First-principles data

Crystal, Symmetry, Case, Functional, Remark, Result, experiment
cubic K2LiSbI6, "Fm-3m, no. 225", -, r2SCAN, -, conduction-band effective mass 0.36 m_e, -
SnSSe, -, "sheet, on the lattice of WSSe", WC, doubtful, vacuum work function 5.41 eV, -
monoclinic Ag3AuCu2Sn2, "Pm, no. 6", -, PW91, -, formation energy 0.05 eV per atom, -
trigonal In4Al2P3As3, "P3m1, no. 156", -, SevenNet-l3i5 (machine-learned potential), -, frequency of the lowest Γ-point optical mode (negative values denote imaginary frequencies) 32.76 cm⁻¹, -
cubic SrTiO3, Pm-3m, -3% uniaxial strain along [111], SevenNet-l3i5 (machine-learned potential), -, average volume per atom 12.1 Å^3/atom, unstrained SrTiO3 (Pm-3m): volume = 11.91 Å³/atom (diffraction)
OsSi, P63/mmc, started as wurtzite, PBEsol, -, formation energy 0.45 eV per atom, OsSi (P213): formation enthalpy = -65.2 kJ/mol (298 K)
NaCuO, I4/mmm, -, PBE, -, lattice parameter a 8.889 Å; cell parameter along the c axis 4.753 Å; volumetric mass density 3.626 g/cc; average distance from each atom to its closest neighbor 2.029 Å; shortest center-to-vertex distance in the Na coordination polyhedron 2.393 Å; first-shell Na bond distance (max.) 2.403 Å, "a = 8.861, c = 4.666 Å (diffraction)"
hexagonal LiCdSn, "P63/mmc, no. 194", -, revPBE+D3(BJ), doubtful, DOS near EF (about ±0.2 eV) 0.372 states/eV per atom, -
trigonal ordered NbW0.5Mo0.5S4, "P3m1, no. 156", +1% equibiaxial strain in (0001), GFN1-xTB (tight binding), doubtful: it relaxed to a cell whose proportions differ from the given one's by over 8%, average volume per atom 17.1 Å^3/atom, -
Pb5SeTe4, R-3m, -3% uniaxial strain along [11-20], LAK, -, conduction-band effective mass 0.16 m_e, -
orthorhombic TaWAs4, "Cmmm, no. 65", -, RPBE, -, DOS near EF (about ±0.2 eV) 0.455 states/eV per atom, -
hexagonal PbSi2C3, "P63mc, no. 186", -1.5% equibiaxial strain in (11-20), PET-OMat-S (machine-learned potential), -, energy difference ΔE with respect to the unstrained lattice 7.069 meV atom⁻¹; ⟨σ∥⟩ (tension positive) -5.885 GPa, -
rhombohedral BiAlO3, "R-3c, no. 167", under an applied pressure of 2.5 GPa, HSEsol, -, calculated band gap 3.52 eV, -
orthorhombic ordered W0.25Mo0.75Te2, "Imm2, no. 44", -, rev-vdW-DF2, -, lattice parameter a 3.535 Å; unit-cell parameter b 28.14 Å; cell parameter along the c axis 6.123 Å; volumetric mass density 8.139 g/cc; average distance from each atom to its closest neighbor 2.732 Å; shortest center-to-vertex distance in the Te coordination polyhedron 2.731 Å, -
monoclinic Sc2Si2O7, "C2/m, no. 12", same cell size and shape as Er2Si2O7, PBEsol, -, elastic-constant Debye temperature TD 584.7 K, -
bcc Au, -, -, PET-OMat-S (machine-learned potential), -, average volume per atom 18.0 Å^3/atom, Au (Fm-3m): volume = 16.96 Å³/atom (diffraction)